Formula & Space group & Case & Theory & Remark & Result & measured \\
\hline
LaOBiS2 & P4/nmm & - & HSE06@PBE & - & computed E_gap 1.27 eV & band gap = 1.1 eV (layered BiS2-type, ceramic, 300 K, ultraviolet photoemission) \\
antifluorite K2O & Fm-3m & neutral Cu interstitial, 48-atom cell & PBEsol & - & net spin magnetic moment per cell 1 μB; maximum atom-resolved spin moment 0.130 μB & - \\
SrCaSi & Pnma & (010) surface, 4.9 Å film & PBE & - & work function Φ 1.81 eV & - \\
(11-20)-oriented rhombohedral BaZrO2 surface & R3m & 7.5 Å film & PBEsol & - & work function Φ 2.27 eV & - \\
rhombohedral TiSn2Se6 & R-3 & - & PBE+D3(BJ) & - & enthalpy of formation -0.55 eV per atom & - \\
orthorhombic Al2SeS & Pmn21 & - & LDA & - & computed lowest direct bandgap 1.634 eV & - \\
monoclinic Mg3Zn2O5 & C2/m & Li_Zn, 1 in 6 & PBEsol & - & cell parameter a 9.906 Å; lattice parameter b 2.976 Å; lattice parameter c 7.304 Å; average distance from the dopant site to its 6 nearest neighbors 2.157 Å; per-atom volume change ΔV/V_0 -1.174 % & - \\
rhombohedral ScTaC2 & R-3m & - & PBE & without LO-TO splitting & ω_max(Γ) 704 cm^-1 & - \\
TiSe & Pnma & - & PET-OMat-S (machine-learned potential) & - & enthalpy of formation -1.11 eV per atom & TiSe (phase not stated): formation enthalpy = -222 kJ/mol (298.15 K, provisional value, uncertainty 42 kJ/mol, phase homogeneity range uncertain, calorimetry) \\
NiAl & Pmmn & (001) surface, 5.1 Å film & PW91 & doubtful: it includes the strain energy of another functional's geometry & specific surface energy 1.11 J m-2 & - \\
orthorhombic PtCoCuNi5 & I212121 & - & PBE & - & mean atomic volume 11.7 Å³ per atom & - \\
InGaAl2Sb4 & Pm & neutral In vacancy, 32-atom cell & PBEsol & - & computed gap between the highest occupied and lowest unoccupied levels 0.000 eV & - \\
GaSe & - & V_Se^× in a sheet, 36-atom cell & WC & - & ionization energy 5.43 eV & - \\
trigonal ZrSnS2Se2 & P3m1 & - & rev-vdW-DF2 & - & cell parameter a 3.740 Å; lattice parameter c 23.99 Å & - \\
(001)-oriented monoclinic PtPdSe2S2 surface & P21/c & 11.2 Å film & PBEsol & - & computed E_gap 0.24 eV & - \\
orthorhombic In2Te5 & Cmc21 & free-standing 2D crystal, 2 layers & r2SCAN+D3(BJ) & - & ionization energy 5.16 eV & - \\
(001)-oriented cubic Fe surface & Fm-3m & 5.1 Å film & PBEsol & doubtful & average nearest-neighbor distance 2.382 Å; film thickness t from the outermost nuclear positions 3.316 Å; minimum distance between any two atoms 2.382 Å & - \\
orthorhombic IrSbS & Pmn21 & - & LAK & doubtful: it includes the strain energy of another functional's geometry & enthalpy of formation -0.52 eV per atom & - \\
SiO2 & - & slab model of the (001) surface, about 9 Å thick, with Se for the outermost O & rev-vdW-DF2 & - & electron affinity 4.28 eV & - \\
tetragonal CeLaFe2Si2 & P4mm & Ba_La, 1 in 4 & PBEsol & - & cell parameter a 4.032 Å; lattice parameter c 6.986 Å; average distance from the dopant site to its 10 nearest neighbors 3.292 Å; per-atom volume change ΔV/V_0 2.386 % & - \\
triclinic Sn3PtS6Se2 & P1 & I_Se (next to 1 Pt and 2 Sn), 1 in 4 & SevenNet-l3i5+D3(BJ) (machine-learned potential) & - & substitution energy E_sub -0.28 eV & - \\
(11-20)-oriented rhombohedral ZnGeN2 surface & R3m & 6.4 Å film & PBEsol & - & specific surface energy 1.30 J m-2 & - \\
L12-ordered CoPd3 & - & - & PBEsol & - & magnetic moment 0.79 μ_B/atom & CoPd3 (phase not stated): saturation moment per atom = 0.85 μB (extrapolated to 0 K and infinite field, magnetic induction) \\
(100)-oriented monoclinic Y2AlSnGe2 surface & C2/m & 20.8 Å film & PBEsol & doubtful: it includes the strain energy of another functional's geometry & specific surface energy 1.20 J m-2 & - \\